| Compound | Symmetry | Case | Method | Volume [Å³ per atom] | experiment |
|---|---|---|---|---|---|
| hexagonal MgTa4InC2 | P-6m2 | - | PET-OMat-S (machine-learned potential) | 15.9 | - |
| PdNi2In | P4/mmm | - | DFT (PBEsol) | 13.6 | - |
| monoclinic indium oxide | C2/m | (001) in-plane biaxial strain of -3% | DFT (r2SCAN) | 11.9 | unstrained In2O3 (R-3c): volume 12.61 Å³/atom (diffraction) |
| orthorhombic NbCoGe | Pnma | +2.25% [001] uniaxial strain | DFT (r2SCAN) | 14.0 | - |